First-principles data

* 4H-SiC [P63mc], +1.5% biaxial strain in the (10-10) plane: PET-OMAD-S (machine-learned potential) mean atomic volume 10.6 Å³ per atom [measured: unstrained SiC (27-layer polytype, R3m): volume = 10.34 Å³/atom (diffraction)]
* Sn₂Co [I4/mcm], +3% uniaxial deformation along [110], cell otherwise fixed: r2SCAN meta-GGA (remark: without LO-TO splitting) highest Γ-point phonon frequency 214 cm^-1
* InGaAsP [P-4m2], -0.75% uniaxial strain along [001]: HSE06 hybrid DFT mean atomic volume 24.2 Å³ per atom
* Ga2Al4PNAs4 [Cm], +4.5% shear strain between [001] and [010]: r2SCAN meta-GGA (remark: without LO-TO splitting) highest Γ-point phonon frequency 618 cm^-1
* AlSc₆YN₈ [Cmmm]: evGW0@r2SCAN calculated minimum direct band gap 1.092 eV
* La6Ge2Se3S [C2]: PET-OMAD-S (machine-learned potential) arithmetic mean of the Voigt and Reuss shear moduli 20.35 GPa, polycrystalline Young's modulus (Hill) 55.51 GPa, frequency of the highest optical mode at Γ in the computed cell 200.9 cm^-1, ΔH_mix relative to La₃GeSe₂ (Immm) and La₃GeS₂ (Immm) 0.213 meV atom⁻¹, Hill-averaged Poisson ratio 0.364, vL (polycrystal) 3.926 km s⁻¹
* Rb2KIrF6 [Fm-3m]: DFT-LDA mean atomic volume 16.5 Å³ per atom
* In₅N₄P [R3m]: DFT (PBEsol) N(E) within ~0.2 eV of EF 0.062 states/eV per atom
* In2GaAlP4 [Cm], -1.2% biaxial strain in the (100) plane: HSE06 hybrid DFT calculated band gap 1.95 eV [measured: unstrained Al0.25Ga0.25In0.5P (alloy, F-43m): band gap = 2.25 eV (disordered alloy, at direct-indirect crossover composition)]
* Bi₂InSc₆S₃ [C2/m], at the lattice parameters of Sc₆InGa₂S₃: r2SCAN meta-GGA N(E) within ~0.4 eV of EF 0.547 states/eV per atom
* Ag₄SrBaS₄ [C2/m]: DFT (PBEsol) hole effective mass mh* harmonically averaged over directions 0.328 mₑ, arithmetic mean of the Voigt and Reuss shear moduli 23.11 GPa, polycrystalline Young's modulus (Hill) 61.84 GPa, frequency of the highest optical mode at Γ in the computed cell 267.7 cm^-1, ΔH_mix relative to SrAg₂S₂ (P3̄m1) and BaAg₂S₂ (P3̄m1) 5.765 meV atom⁻¹, Hill-averaged Poisson ratio 0.338
* InSnSb2 [R-3m]: DFT-LDA avg. Fermi velocity vF 9.713 10⁵ m/s